DFT results

r2SCAN+rVV10 run on AgCdAlTe3 (I-42d), temperature: 300 finished: lattice thermal conductivity in its best direction at 300 K by the Boltzmann equation in r2SCAN = 1.68 W/(m K), mean lattice thermal conductivity with one isotope of each element at 300 K by the Boltzmann equation in r2SCAN = 1.59 W/(m K), share of the heat-carrying phonons' scattering that is by four-phonon collisions at 300 K by the Boltzmann equation in r2SCAN = 22.5 %, free path beyond which half of the heat is carried at 300 K by the Boltzmann equation in r2SCAN = 115.0 nm, lattice thermal conductivity along a at 300 K by the Boltzmann equation in r2SCAN = 1.68 W/(m K), lattice thermal conductivity along b at 300 K by the Boltzmann equation in r2SCAN = 1.68 W/(m K)
r2SCAN run on BaSr3Zr4O12 (Pm) finished: shear modulus = 87 GPa, Young's modulus = 220 GPa
r2SCAN+rVV10 run on monoclinic Na2MgSnS4 (P2/m, monoclinic) finished: bulk modulus = 54 GPa
Boltzmann equation in r2SCAN+U, with B's mass set to 1 run on rhombohedral lanthanum chromium borate (R32, rhombohedral), temperature: 300, mass of: B, mass: 1.0 (remark: without scattering by spins) finished: lattice thermal conductivity along b at 300 K by the Boltzmann equation in r2SCAN+U, with one element's mass changed = 8.11 W/(m K), lattice thermal conductivity along c at 300 K by the Boltzmann equation in r2SCAN+U, with one element's mass changed = 8.51 W/(m K)
HSE06 run on orthorhombic Y3O4Cl (Cmcm, orthorhombic) finished: calculated band gap = 5.70 eV
PBEsol run on Cu2TeSe2 (C2/m), (10-1) surface (remark: perhaps lowered by a distortion) finished: surface energy = 0.08 J/m2
Boltzmann equation in r2SCAN run on double perovskite barium magnesium tungstate (Fm-3m, cubic) finished: share of the lattice thermal conductivity that is tunnelling between modes at 300 K by the Boltzmann equation in r2SCAN = 4.25 %, ratio of the best direction's lattice thermal conductivity to the worst's at 300 K by the Boltzmann equation in r2SCAN = 1.00, lattice thermal conductivity in r2SCAN at 300 K in the worst direction = 7.58 W/(m K), mean width of the phonons, as a share of their frequency, at 300 K by the Boltzmann equation in r2SCAN = 1.58 %, mean lattice thermal conductivity at 300 K by the Boltzmann equation in r2SCAN = 7.58 W/(m K)
Boltzmann equation in r2SCAN run on InNb3O9 (P21) finished: share of the lattice thermal conductivity that is tunnelling between modes at 300 K by the Boltzmann equation in r2SCAN = 42.40 %, ratio of the best direction's lattice thermal conductivity to the worst's at 300 K by the Boltzmann equation in r2SCAN = 1.39, lattice thermal conductivity in r2SCAN at 300 K in the worst direction = 1.50 W/(m K), mean width of the phonons, as a share of their frequency, at 300 K by the Boltzmann equation in r2SCAN = 4.48 %, mean lattice thermal conductivity at 300 K by the Boltzmann equation in r2SCAN = 1.90 W/(m K)
r2SCAN+U run on Ca3In2O6 (Pmc21) finished: density = 5.08 g/cm³, energy above competing phases = 30 meV/atom
r2SCAN run on tetragonal Hf4NiIr (100) (I422, tetragonal) finished: work function = 3.80 eV
r2SCAN+rVV10 run on triclinic Ta3Ni7 (P-1, triclinic) finished: density = 12.84 g/cm³, energy above competing phases = 21 meV/atom, cohesive energy = 6.25 eV/atom, states at Fermi level = 0.62 per eV per atom
r2SCAN run on T′-phase lanthanum cuprate finished: net magnetic moment = 0.00 μB/atom
full matrix elements in PBEsol, on HSE06's bands run on orthorhombic BaZn2O3 (Immm, orthorhombic) finished: electron mobility from full matrix elements = 120 cm²/(V s)
HSE06 run on Ba3SiO5 (I4/mcm) finished: volume = 16.7 Å³/atom; vs observed: volume 16.62 Å³/atom (diffraction)
r2SCAN+D4 run on monoclinic ordered BiTe0.5Se2.5 (P21/m, monoclinic) finished: bulk modulus = 16 GPa
r2SCAN+rVV10 run on Hf5Bi4 (I4/m) finished: net magnetic moment = 0.21 μB/atom
r2SCAN run on orthorhombic Er2NiS (Cmcm, orthorhombic) finished: spread of the superconducting gap over the Fermi surface in r2SCAN, with any correction for spin-orbit coupling = 105 %, London penetration depth without defects in r2SCAN, with any correction for spin-orbit coupling = 76 nm, coherence length without defects in r2SCAN, with any correction for spin-orbit coupling = 217 nm, product of λ and the phonons' mean square energy in r2SCAN, with any correction for spin-orbit coupling = 105 meV², logarithmic mean energy of the phonons that couple = 10.5 meV
r2SCAN+DMFT at 600 K, paramagnetic, with an assumed rate for phonons run on AlTi3N2 MAX phase (remark: with mostly assumed scattering) finished: resistivity at 600 K by DMFT = 96 μΩ cm, Seebeck coefficient at 600 K by DMFT = 7.3 μV/K
Boltzmann equation in r2SCAN run on tetragonal YAgTe2 (P-421m, tetragonal) finished: share of the lattice thermal conductivity that is tunnelling between modes at 300 K by the Boltzmann equation in r2SCAN = 17.05 %, ratio of the best direction's lattice thermal conductivity to the worst's at 300 K by the Boltzmann equation in r2SCAN = 1.02, lattice thermal conductivity in its worst direction at 300 K by the Boltzmann equation in r2SCAN = 0.99 W/(m K), mean width of the phonons, as a share of their frequency, in r2SCAN at 300 K = 5.6 %, mean lattice thermal conductivity at 300 K by the Boltzmann equation in r2SCAN = 0.99 W/(m K)
r2SCAN run on orthorhombic YTi4N6 (Cmcm, orthorhombic) finished: net magnetic moment = 0.00 μB/atom
r2SCAN run on Mg3Ir2In2 (R-3m), (11-20) surface finished: work function = 4.25 eV
r2SCAN run on TiP-type HfAs (10-11) (P63/mmc, hexagonal) finished: surface energy = 1.36 J/m2
r2SCAN run on langbeinite-type K2Mg2Be3F12 finished: net magnetic moment = 0.00 μB/atom
r2SCAN+rVV10 run on tetragonal NiAu3 (101) (P4/mmm, tetragonal) finished: work function = 4.96 eV
r2SCAN run on chalcopyrite CuBS2, temperature: 600, carriers: electrons, doping: 19 finished: longitudinal modulus, as AMSET was given it = 216 GPa
r2SCAN run on cubic Ba2YPaO6 (Fm-3m, cubic) finished: density = 6.73 g/cm³, energy above competing phases = 33 meV/atom, cohesive energy = 6.75 eV/atom
r2SCAN run on monoclinic Ca5Si2N6 (C2/m, monoclinic) finished: lattice thermal conductivity along a at 300 K by the Boltzmann equation in r2SCAN = 2.23 W/(m K), lattice thermal conductivity along b at 300 K by the Boltzmann equation in r2SCAN = 1.63 W/(m K), lattice thermal conductivity along c at 300 K by the Boltzmann equation in r2SCAN = 1.86 W/(m K), free path beyond which half of the heat is carried at 300 K by the Boltzmann equation in r2SCAN = 2.2 nm, mean lattice thermal conductivity with one isotope of each element at 300 K by the Boltzmann equation in r2SCAN = 1.95 W/(m K), share of the heat-carrying phonons' scattering that is by four-phonon collisions at 300 K by the Boltzmann equation in r2SCAN = 11.1 %
HSE06 run on Ba3V2O7 (I4/mmm) finished: calculated least direct gap = 2.28 eV, density = 6.23 g/cm³, energy above competing phases = 71 meV/atom
r2SCAN+rVV10 run on tetragonal Li3Pd4Sb (I4/mmm, tetragonal) finished: density = 8.31 g/cm³, energy above competing phases = 8 meV/atom, cohesive energy = 3.70 eV/atom, states at Fermi level = 0.27 per eV per atom
r2SCAN run on orthorhombic Rb2PdP2 (010) (Cmcm, orthorhombic) finished: surface energy = 0.26 J/m2
r2SCAN run on FeCo3Al2 (P4/mmm) finished: bulk modulus = 189 GPa
r2SCAN run on tetragonal Sc4GeS3 (I4/mmm, tetragonal) finished: product of λ and the phonons' mean square energy in r2SCAN, with any correction for spin-orbit coupling = 219 meV², logarithmic mean energy of the phonons that couple in r2SCAN, with any correction for spin-orbit coupling = 23.2 meV